Calculated properties

With CHGNet 0.3.0 (machine-learned potential), we obtain for CoPdAgIn (Pmmm, orthorhombic) (under +4.5% shear between [001] and [010]) (remark: doubtful: it relaxed to a cell whose proportions differ from the given one's by over 8%) a lowest Γ-point phonon frequency excluding acoustic modes (imaginary reported as negative) of 91.84 cm-1.
Calculations on CdLu₃N (Pm3̄m, cubic) with HSE06 yield a volume of 21 Å^3/atom.
With PET-MAD-S 1.6 (machine-learned potential), we obtain for Sr6Mg3Zn2Cu (Cmmm) a bulk modulus B0 of 24 GPa.
With PET-MAD-S 1.6+D3(BJ) (machine-learned potential), we obtain for Zn₄S₂SeTe (Pm, monoclinic) (uniaxially strained by -1.6% along [100]) a volume of 22 Å^3/atom.
With PBEsol+DMFT, we obtain for zinc-blende cupric oxide a theoretical energy band gap of 3.2 eV.
With PET-OMAD-S (machine-learned potential), we obtain for infinite-layer CaCuO₂ a lowest Γ-point phonon frequency excluding acoustic modes (imaginary reported as negative) of 131.6 cm-1.
With r²SCAN, we obtain for Tl₃FBr₂ (Immm, orthorhombic) a lowest Γ-point phonon frequency excluding acoustic modes (imaginary reported as negative) of -108.4 cm-1, a mean high-frequency relative permittivity of 4.670 and a static refractive index n(0) averaged over directions of 2.161.
Calculations on CeSH (P6₃/mmc, hexagonal) with PBEsol yield a volume of 16 Å^3/atom.
Calculations on InZn4Al2 (C2/m) with PBEsol yield an intrinsic resistivity at 300 K of 11 μΩ-cm.
Calculations on In2Ga2AlAs5 (Imm2) with GW (G0W0@HSE06) yield a theoretical energy band gap of 1.4 eV.
Calculations on LaNiO₂ (P4/mmm, tetragonal) (-0.8% isotropic strain within the (001) plane) with HSE06 (remark: doubtful) yield a lowest Γ-point phonon frequency excluding acoustic modes (imaginary reported as negative) of -143.2 cm-1.
With SevenNet-l3i5 (machine-learned potential), we obtain for Ca₃SeC₃ (P6̄m2, hexagonal) (uniaxially strained by -0.75% along [0001]) a strain energy per atom of 0.353 meV/atom and a longitudinal stress in uniaxial tension (+) or compression (−) of -0.787 GPa.
Calculations on Ba2O (P4/nmm) with PET-MAD-S 1.6 (machine-learned potential) yield a volume of 42 Å^3/atom.
Calculations on SrPtZn (P-6m2) with vdW-DF-C09 yield a volume of 23 Å^3/atom.
Calculations on K₂CaCdBiSb (I2₁2₁2₁, orthorhombic) with LDA (remark: doubtful: it includes the strain energy of another functional's geometry) yield a mixing enthalpy with respect to P4̄m2 K₂CaCdSb₂ and P4̄m2 K₂CaCdBi₂ of 1.010 meV/atom.
With LDA, we obtain for Ti₂CN (Pnnm, orthorhombic) (at the lattice parameters of Zr₂CN) a DOS near EF (about ±0.2 eV) of 0.426 states/eV per atom.
With r2SCAN+D3(BJ), we obtain for KCuO (I4/mmm, tetragonal) (-1.5% isotropic strain within the (001) plane) a volume of 19 Å^3/atom. When unstrained KCuO (I4/mmm) is measured, the volume is 19.82 Å³/atom (diffraction).
With DD-r2SCANH, we obtain for Zn₄SnGeO₈ (F4̄3m, cubic) a theoretical energy band gap of 3.7 eV.
With r2SCAN+SOC, we obtain for Ba2AuIn3 (Cm) a DOS near EF (about ±0.2 eV) of 0.642 states/eV per atom.
With PBEsol+DMFT, we obtain for TiSi₄C₅ (I4̄, tetragonal) a largest persistent d-electron local moment in the paramagnet of 0.000 Bohr magnetons and a largest unscreened (instantaneous) d-shell local moment of 1.407 Bohr magnetons.
Calculations on Pb4CoCuAg2N2 (I4/mmm) with HSE06 yield a lowest Γ-point phonon frequency excluding acoustic modes (imaginary reported as negative) of -26.23 cm-1.
With PET-OMAD-S (machine-learned potential), we obtain for La₄Sb₃As (Pm3̄m, cubic) an E_f of -1.1 eV atom⁻¹.
Calculations on Nb₂ZnC (P6₃/mmc, hexagonal) with PBEsol yield a lowest Γ-point phonon frequency excluding acoustic modes (imaginary reported as negative) of 69.20 cm-1.
Calculations on ZrPdGeSi (Pmn2₁, orthorhombic) with PET-OMat-S (machine-learned potential) yield a volume of 17 Å^3/atom.